Cu3TaSe4 in P-43m, No. 215 was studied in DFT-PBEsol (remark: without LO-TO splitting), where its highest zone-center phonon equals 279 cm⁻¹.

Within PBE+U, GeCO4 in F-43m, No. 216 (remark: without LO-TO splitting) is found to have a highest zone-center phonon of 1225 cm⁻¹.

HfGeO4 in P-42_1m, No. 113 was studied in DFT-PBEsol (remark: without LO-TO splitting), where its highest zone-center phonon equals 812 cm⁻¹.

Within PET-OMAD-S (machine-learned potential), NbMo2 in P-3m1, No. 164 (biaxial ε∥ = +1.2%, (0001) plane) (remark: without LO-TO splitting) is found to have a highest zone-center phonon of 220 cm⁻¹.

Ge3Si5 in Pmm2, No. 25 was studied in GFN1-xTB (tight binding) (remark: without LO-TO splitting), where its highest zone-center phonon equals 434 cm⁻¹.

Within DFT-PBEsol, NaCu3HfSe4 in P-43m (remark: without LO-TO splitting) is found to have a highest zone-center phonon of 296 cm⁻¹.

Within DFT-PBEsol, MoAg in P4/mmm, No. 123 (remark: without LO-TO splitting) is found to have a highest zone-center phonon of 212 cm⁻¹.

LiLaHfTiO6 in F-43m, No. 216 was studied in MACE-MPA-0 (machine-learned potential) (remark: without LO-TO splitting), where its highest zone-center phonon equals 871 cm⁻¹.

Within DFT-PBEsol, BeZnSeTe in P3m1, No. 156 (remark: without LO-TO splitting) is found to have a highest zone-center phonon of 460 cm⁻¹.

Within SevenNet-0 (machine-learned potential), Ta3NbS10 in Pmm2, No. 25 (remark: without LO-TO splitting) is found to have a highest zone-center phonon of 435 cm⁻¹.

Within DFT-PBEsol, 2H-ZnSe (remark: without LO-TO splitting) is found to have a highest zone-center phonon of 215 cm⁻¹. As measured, ZnSe (zinc blende, F-43m) has a highest zone-centre phonon of 205 cm⁻¹ (powder, 300 K, Raman scattering).

alpha-GeTe in R3m (+2.4% uniaxial strain along [0001], other dimensions held) was studied in PET-MAD-S 1.6 (machine-learned potential) (remark: without LO-TO splitting), where its highest zone-center phonon equals 153 cm⁻¹. Measurements on unstrained GeTe (R3m) find a highest zone-centre phonon of 123 cm⁻¹ (Raman).

Ti4CN3 in Pm-3m (at 5 GPa) was studied in DFT (r2SCAN) (remark: without LO-TO splitting), where its highest zone-center phonon equals 633 cm⁻¹.

Within PET-OMat-S (machine-learned potential), LiInPI in R3m, No. 160 (remark: without LO-TO splitting) is found to have a highest zone-center phonon of 278 cm⁻¹.

MgSiP2 in P3m1, No. 156 was studied in DFT-PBEsol (remark: without LO-TO splitting), where its highest zone-center phonon equals 533 cm⁻¹.

cubic perovskite RbPbBr3 was studied in DFT (r2SCAN) (remark: without LO-TO splitting), where its highest zone-center phonon equals 97 cm⁻¹.